First-principles data

compound, symmetry, case, expt., functional, remark, result
ordered Sn0.2Si0.8C, R3m, -, -, r²SCAN, -, hole effective mass (harmonic mean over directions) 0.582 m₀
KRb3Sr4Bi4, I4mm, "+3.6% biaxial strain in the (001) plane, other dimensions held", -, MN15, -, calculated energy band gap 1.68 eV
CoMo3, Immm, +0.5% uniaxial strain along [001], -, r²SCAN, -, net magnetization 0.54 μB/atom
wurtzite GaN, -, +2% biaxial strain in the (11-20) plane, -, AM05, -, "ΔE vs. the undeformed cell 10.36 meV/atom; average in-plane normal stress (+ tensile, − compressive) 7.486 GPa"
double perovskite Rb2LiYBr6, -, -, -, LDA, -, volume per atom 29.9 Å³ per atom
Ca2MgTe2S, Immm, -, -, PBEsol, -, softest optical mode frequency at q = 0 (negative if unstable) -148.5 cm-1; one-third of the trace of the high-frequency dielectric tensor 6.675; polarization-averaged long-wavelength refractive index 2.584
A15 V3Ge, Pm-3n, +1.2% uniaxial strain along [110], -, PBEsol, -, "near-Fermi-level density of states (DOS, window half-width ≈ 0.2 eV) 1.516 states/eV per atom; ΔE vs. the undeformed cell 0.146 meV/atom; axial stress under uniaxial loading (tensile positive) 1.472 GPa"
BaSrTe2O6, R-3, -, -, MACE-MPA-0+D3(BJ) (machine-learned potential), without LO-TO splitting, ω_max(Γ) 678 cm-1
PtPd3, Cmmm, -, -, PET-OMAD-S (machine-learned potential), -, total energy with respect to the Pm-3m structure -2.22 meV/atom
HfWSi2C4, P3m1, -, -, r²SCAN, -, "near-Fermi-level density of states (DOS, window half-width ≈ 0.2 eV) 0.300 states/eV per atom"
MgSc2SnN4, I-42m, -, -, PBEsol, -, hole effective mass (harmonic mean over directions) 1.646 m₀; G_VRH 46.41 GPa; polycrystalline Young's modulus (Hill) 124.9 GPa; elastic modulus C11 166.2 GPa; elastic modulus C12 119.5 GPa
Ba2AuTlO4, P4/mmm, on the lattice of Ba2AuInO4, -, r²SCAN, -, average nearest-neighbor distance 2.231 Å; average Tl-site bond length (6 nearest neighbors) 2.155 Å
ZrNbMoN3, P-3m1, -, -, r²SCAN, -, formation energy per atom -1.11 eV atom⁻¹
Hf4Si2CN, P-3m1, -, -, PET-MAD-S 1.6 (machine-learned potential), -, volume per atom 15.2 Å³ per atom
CsCuO2, Cmcm, -, volume 21.59 Å³/atom (diffraction), LDA, -, volume per atom 20.3 Å³ per atom
Ta2TiN3, Cm, -, -, PBEsol, -, "near-Fermi-level density of states (DOS, window half-width ≈ 0.2 eV) 0.524 states/eV per atom; G_VRH 222.9 GPa; polycrystalline Young's modulus (Hill) 545.8 GPa; direction-averaged Drude plasma frequency 3.541 eV; orientation-averaged ρλ product 13.17 10⁻¹⁶ Ω m²; Poisson's ratio from the Hill-averaged bulk and shear moduli 0.224"
TaMoRu4Pt2, I4/mmm, -, -, PBEsol, -, formation energy per atom -0.32 eV atom⁻¹
Li2Be2PSb, P4mm, -, -, r²SCAN, -, hole effective mass (harmonic mean over directions) 0.281 m₀
Pb4ZnSe2Te3, R3m, -, -, r²SCAN, -, formation energy per atom -0.50 eV atom⁻¹
In2Al2P3As, P-4m2, +1.5% uniaxial strain along [110], -, HSE06, -, cell length a 4.073 Å; unit-cell parameter c 11.42 Å; crystal density 3.959 g/cm^3; average nearest-neighbor distance 2.464 Å; d_min(Al–first shell) 2.403 Å; d_max from Al to its first coordination shell 2.413 Å
BaCaBi2O4I2, Amm2, -, -, PBEsol, -, formation energy per atom -1.93 eV atom⁻¹
AgCd2InSe4, I-42m, -, -, PET-MAD-S 1.6 (machine-learned potential), -, softest optical mode frequency at q = 0 (negative if unstable) 28.00 cm-1
MgNi2O3, C2/m, -, -, optPBE-vdW, -, net magnetization 0.00 μB/atom
TlGeSbBr6, P312, -, -, revTPSS, -, volume per atom 36.1 Å³ per atom
CaNiC2, Amm2, -, -, PBEsol, -, polycrystalline transverse sound velocity 4.355 km/s; elastic Debye temperature θ_D 623.7 K
Rh3Zn, P63/mmc, -, -, r²SCAN+SOC, -, "near-Fermi-level density of states (DOS, window half-width ≈ 0.2 eV) 1.140 states/eV per atom"
Cs2HgPbSe4, I-4, -, -, LDA, -, hole effective mass (harmonic mean over directions) 0.427 m₀; elastic modulus C11 49.26 GPa; elastic modulus C12 26.32 GPa; elastic modulus C13 14.36 GPa; elastic modulus C33 23.01 GPa
GaAl2N3, Cmc21, -, "GaAl2N3 (alloy, P63mc): band gap 4.87 eV (film, optical transmittance and reflectance)", GW (G0W0@r²SCAN), -, calculated E_g (direct) 5.331 eV
Ba2IrO4, I4/mmm, +3.6% shear strain between [100] and [001], -, optB88-vdW, -, "near-Fermi-level density of states (DOS, window half-width ≈ 0.2 eV) 0.565 states/eV per atom; ΔE vs. the undeformed cell 3.024 meV/atom; tangential stress 1.639 GPa"
Ca2LaBiO6, R-3, -, -, HSE06, -, calculated energy band gap 4.06 eV
Ba2Zn4Bi3P, C222, "+3% biaxial strain in the (001) plane, other dimensions held", -, SOGGA, -, "average in-plane normal stress (+ tensile, − compressive) 3.217 GPa"
AlBN2, P-4m2, at 2 GPa, -, DD-RSH-CAM, -, calculated E_g (direct) 5.310 eV